Experimentally, Fe2TiO4 (Fd-3m) has a volume of 11.14 Å³/atom (diffraction). When iron orthotitanate (Fe2TiO4) [P2_1, monoclinic] is calculated with r2SCAN+U, the cell volume per atom is 11 Å³ per atom.
We ran DFT (r2SCAN) on In7Cu2Sr3 [R-3m, rhombohedral] and found that its ρ × λ (worst axis) is 21.1 ×10⁻¹⁶ Ω m².
When La6Sb3AsSe2 [C2/m] is calculated with r2SCAN+rVV10, the shear modulus G is 36.9 GPa, the Young's modulus of elasticity is 93.2 GPa, the Poisson's ratio is 0.26, the crystal density is 6.27 g/cm3, the inverse volume compressibility is 65.0 GPa and the AU is 1.5.
We ran DFT (r2SCAN) on ScCuBa2O4 [P4/mmm, tetragonal] and found that its valence-band separation Ev1 − Ev2 is 0.00 eV.